Benchmark for Na3MoCl6 (P-31c)

### Lattice constant c
| source | value | notes |
|---|---|---|
| r²SCAN | 12.28 Å | calculated |
| lab | 12.253 Å | 293 K, diffraction |
| lab | 12.253 Å | single crystal, 293 K, single-crystal X-ray diffraction |

### Lattice constant a
| source | value | notes |
|---|---|---|
| r²SCAN | 6.848 Å | calculated |
| lab | 6.871 Å | single crystal, 293 K, single-crystal X-ray diffraction |

### Volume
| source | value | notes |
|---|---|---|
| r2SCAN+U | 25.08 Å³/atom | calculated |
| r2SCAN+U+rVV10 | 24.39 Å³/atom | calculated |
| PBE | 26.04 Å³/atom | calculated |
| r2SCAN+rVV10 | 24.23 Å³/atom | calculated |
| lab | 25.05 Å³/atom | 293 K, diffraction |